First-principles data

Formula	Space group	Case	observed	Functional	Remark	Bulk modulus [GPa]
Hf<sub>2</sub>Zr<sub>3</sub>O<sub>10</sub>	I4/mmm	-	-	MACE-MPA-0 (machine-learned potential)	-	237
α-tungsten	-	-	bulk modulus 308 GPa (bcc, earlier compression experiment)	DFT-LDA	-	339
In<sub>2</sub>AlN<sub>3</sub>	Immm	fixed Sc<sub>2</sub>AlN<sub>3</sub> cell	-	CHGNet 0.3.0 (machine-learned potential)	-	355
TiVFe2	P4/mmm	-	-	MACE-MPA-0 (machine-learned potential)	-	160
WPt	Pmma	-	-	SevenNet-l3i5 (machine-learned potential)	-	295
Ni<sub>2</sub>WSn	Fm-3m	-	-	SevenNet-l3i5 (machine-learned potential)	-	205
Ga<sub>4</sub>SbAs<sub>3</sub>	P-43m	-	-	r2SCAN meta-GGA	-	67
1T-SnSSe	-	-	-	MACE-MPA-0+D3(BJ) (machine-learned potential)	-	32
ruthenium	Fm-3m	-	Ru (P63/mmc): bulk modulus 327.1 GPa	DFT (PBE)	-	306
BaCaZr<sub>2</sub>O<sub>6</sub>	Pm	-	-	MACE-MPA-0 (machine-learned potential)	doubtful	128
BiSbSeTe<sub>2</sub>	R3m	-	-	PBE+D3(BJ)	-	39
Pb<sub>3</sub>SnSeTe<sub>3</sub>	P4/mmm	-	-	GFN1-xTB (tight binding)	-	98